GeS2Br6F6 (R-3m, #166) by r2SCAN+D4 → mean atomic volume 24.6 Å³/atom
BaCaTc2O6 (P-62c, #190) by r2SCAN → mean atomic volume 13.1 Å³/atom
Bi3Pt3O11 (Pn-3) by r2SCAN → mean atomic volume 12.2 Å³/atom
SrLa2Sc2O7 (I4/mmm, #139) by PBE → mean atomic volume 14.5 Å³/atom
3R-NbS2 by r2SCAN → mean atomic volume 20.7 Å³/atom
ordered MgSe0.5S0.5 (I-42d, #122) by HSE06 → mean atomic volume 24.5 Å³/atom
CaCd2P2 (P-3m1, #164) by PBE → mean atomic volume 22.8 Å³/atom; vs experiment: volume = 22.28 Å³/atom (diffraction)
Pu2O2S (P-3m1, #164) by r2SCAN → mean atomic volume 18.0 Å³/atom; vs experiment: volume = 18.13 Å³/atom (diffraction)
Nd2Pt2Pb (P4/mbm) by PBE → mean atomic volume 24.7 Å³/atom
NaCaAl4 (R3m, #160) by r2SCAN → mean atomic volume 20.9 Å³/atom
La2NiO3(OH)F (Ama2, #40) by r2SCAN+U → mean atomic volume 12.1 Å³/atom
K2PdBr3F3 (R3m, #160) by r2SCAN+rVV10 → mean atomic volume 24.2 Å³/atom